SCAN gives intermetallic CoAl₇ (P2/m, No. 10) a mean density of states in a window of roughly ±0.2 eV centred on EF of 0.419 states/eV per atom. SCAN+rVV10 predicts that cadmium mercury zinc selenide (CdHg₃ZnSe₅) (R3m, No. 160) has a volume per atom of 27.4 Å³/atom. LDA predicts that intermetallic CaAg (Cmcm, No. 63) (remark: without LO-TO splitting) has a highest Γ-point phonon frequency of 201 cm-1. MACE-MPA-0 (machine-learned potential) predicts that indium monoantimonide-IV (Cmcm, No. 63) (uniaxial strain ∥ [001]: +2.4%) (remark: doubtful: it relaxed to a cell whose proportions differ from the given one's by over 8%) has a volume per atom of 29.9 Å³/atom. As measured, unstrained InSb (F-43m) has a volume of 33.85 Å³/atom (diffraction). r2SCAN predicts that B5N3PAs (Imm2) (+4.5% biaxial strain in the (100) plane, other dimensions held) has a strain energy per atom of 61.58 meV/atom and a mean in-plane stress σ∥ (positive = tensile) of 24.13 GPa. SCAN predicts that cesium silver oxide (CsAgO₂) (Pmmm, No. 47) has a heat of formation of -0.75 eV atom⁻¹. PBEsol gives GeS₁₂Si₅ (C2, No. 5) (remark: doubtful) an effective mass of electrons of 3.38 m0. SevenNet-0 (machine-learned potential) predicts that La2Rh (R-3m) (remark: without LO-TO splitting) has a highest Γ-point phonon frequency of 113 cm-1.